Calculated properties

HSE06 predicts that Al3GaBP5 (Cm) (+1% uniaxial strain along [001]) has a volume per atom of 18.5 Å³ per atom.
PET-OMat-S (machine-learned potential) predicts that monoclinic FeSc2C2 (C2/m, No. 12) has a volume per atom of 13.1 Å³ per atom.
PBEsol predicts that orthorhombic SnNiPt3Co3 (Amm2, No. 38) has a volume per atom of 13.4 Å³ per atom.
r2SCAN predicts that monoclinic PtZnLu2O6 (C2/m, No. 12) has a volume per atom of 11.7 Å³ per atom.
vdW-DF3-opt2 gives orthorhombic C7H9N (Fdd2, No. 43) (at 1 GPa) a volume per atom of 8.2 Å³ per atom. In the lab, C7H9N (Fdd2) at ambient pressure shows a volume of 9.48 Å³/atom (120 K, diffraction).
PBEsol predicts that Al5N3PAs (Imm2) (+0.5% biaxial strain in the (010) plane) has a volume per atom of 14.1 Å³ per atom.
PET-OMat-S (machine-learned potential) predicts that AlCo3 (Pm-3m) has a volume per atom of 11.4 Å³ per atom.
PBEsol predicts that monoclinic GaNa4Cl5 (C2/m, No. 12) (+2% biaxial strain in the (001) plane) has a volume per atom of 23.4 Å³ per atom.